Within PBE+D3, rhombohedral InAlO3 in R3c, No. 161 ((0001) plane strained biaxially by +4.5%, remaining dimensions unchanged) is found to have an electron effective mass of 0.22 electron masses.
cubic Ba3SiO in Pm-3m, No. 221 was studied in PBE, where its formation energy equals -1.2 eV per atom.
Within PBE, shandite Co3Sn2S2 (+4.5% (10-10) biaxial strain) is found to have a calculated band gap of 0.0 eV. Measurements on unstrained Co3Sn2S2 (R-3m) find a band gap of 0 eV (a metal, no gap).
Zr3NbN4 in Imma was studied in PBE, where its formation energy equals -1.6 eV per atom.
Within PET-OMAD-S (machine-learned potential), trigonal Ga2NP in P3m1, No. 156 is found to have a formation energy of -0.3 eV per atom.
rhombohedral Th2Co17 was studied in PBEsol, where its lattice constant a equals 8.243 Å, its lattice constant c equals 11.98 Å, its density equals 10.36 g/cm³, its mean distance to the nearest neighbour equals 2.412 Å, its shortest distance from Co to its first shell of neighbours equals 2.329 Å and its longest distance from Co to its first shell of neighbours equals 2.955 Å.
Within PET-MAD-S 1.6 (machine-learned potential), orthorhombic SiO2 (silicon(IV) oxide) in Pna21, No. 33 (+1.5% (001) biaxial strain) is found to have an energy relative to the unstrained cell of 1.010 meV/atom and a mean in-plane stress, positive in tension of 0.703 GPa.
titanium(IV) oxide(B) in C2/m, No. 12 (+3.6% [010] uniaxial strain, lateral dimensions fixed) was studied in Buckingham (force field), where its energy relative to the unstrained cell equals 15.14 meV/atom and its uniaxial stress, positive in tension equals 10.57 GPa.
trigonal PbSi3C2Ge2 in P3m1, No. 156 (same cell size and shape as HfSi3C2Ge2) was studied in PBE, where its calculated band gap equals 0.0 eV.
Zn4Se3O in Cm was studied in vdW-DF2, where its volume equals 23 Å³ per atom.
Within PBE, Ca2WMoO8 in C2 (-1% biaxial strain in the (010) plane) (remark: doubtful) is found to have an electron effective mass of 3.78 electron masses.
kappa-Fe3AlC was studied in PBEsol, where its volume equals 10 Å³ per atom.
trigonal SnSi5 in P3m1, No. 156 was studied in GFN1-xTB (tight binding), where its bulk modulus equals 76 GPa.
orthorhombic BN (boron nitride) in Fmm2, No. 42 (-1% [010] uniaxial strain) was studied in vdW-DF-cx, where its volume equals 9 Å³ per atom. In the lab, unstrained BN (F-43m) shows a volume of 5.91 Å³/atom (diffraction).
rhombohedral Cs2Ni3HfF12 in R-3m, No. 166 was studied in r²SCAN, where its largest spin moment on one atom equals 1.770 μB.
Within PBE, rhombohedral Si3C in R3m, No. 160 is found to have a density of states at the Fermi level of 0.184 states/eV per atom and a mean Fermi velocity of 6.759 10⁵ m/s.
Within r²SCAN, orthorhombic WTiO4 in Cmmm, No. 65 is found to have a density of states at the Fermi level of 0.609 states/eV per atom.
A freestanding sheet of GeS2 (germanium disulphide) (uniaxially strained in-plane by -1.5%, normal to a shortest lattice vector) was studied in WC, where its ionization energy equals 5.4 eV.
Within PBE, HfNbCN in P4/mmm is found to have a volume of 12 Å³ per atom.
Within PBEsol, tetragonal Sr2TiSnO6 in P4/mmm, No. 123 (P = 9 GPa) (remark: without LO-TO splitting) is found to have a highest zone-center phonon of 859 cm⁻¹.
Within PBEsol, SiGeN2O in P21 is found to have a lowest optical phonon at the zone centre (negative if imaginary) of 156.7 cm⁻¹, a mean electronic relative permittivity of 3.709 and a long-wavelength refractive index (mean over directions) of 1.926.
monoclinic ScLaSi2O7 in C2, No. 5 was studied in LDA, where its calculated smallest direct gap equals 4.830 eV.
Within SevenNet-l3i5 (machine-learned potential), Pb2ZrTiO6 in Pmm2 is found to have a lowest optical phonon at the zone centre (negative if imaginary) of -146.4 cm⁻¹.
Be in P63/mmc was studied in r2SCAN+D3(BJ) (remark: doubtful: it includes the strain energy of another functional's geometry), where its energy relative to the bcc structure equals -99.25 meV/atom.
trigonal Ta2Mo2S7Se in P3m1, No. 156 (-0.75% (0001) biaxial strain) was studied in PBE+D3(BJ), where its density of states within about 0.4 eV of the Fermi level equals 0.323 states/eV per atom, its energy relative to the unstrained cell equals 1.913 meV/atom and its mean in-plane stress, positive in tension equals -2.030 GPa.
Within LDA, rock-salt hafnium(III) nitride is found to have a volume of 11 Å³ per atom. In experiments on it, the volume is 11.53 Å³/atom (diffraction).
hexagonal CoIn2TiN4 in P-6m2, No. 187 was studied in LDA, where its magnetic moment equals 0.3 μB per atom.
Within PBEsol, ScTaO4 in P-4m2 (at 2.5 GPa) is found to have a lattice constant a of 3.475 Å, a lattice constant c of 5.114 Å, a density of 7.795 g/cm³, a mean distance to the nearest neighbour of 2.013 Å, a shortest distance from Ta to its first shell of neighbours of 1.977 Å and a longest distance from Ta to its first shell of neighbours of 1.977 Å.
monoclinic Ga4AsSb2P in Pm, No. 6 was studied in PBEsol (remark: doubtful: it includes the strain energy of another functional's geometry), where its formation energy equals -0.2 eV per atom.
Within PBE, Li6Hf2S7 in C2/c (remark: doubtful) is found to have a hole mass (harmonic mean over directions) of 0.602 m_e.
Within PBE, Al6P5As in Cm is found to have a formation energy of -0.3 eV per atom.
Zr6FeTe2 in P-62m was studied in LAK, where its density of states within about 0.2 eV of the Fermi level equals 0.743 states/eV per atom.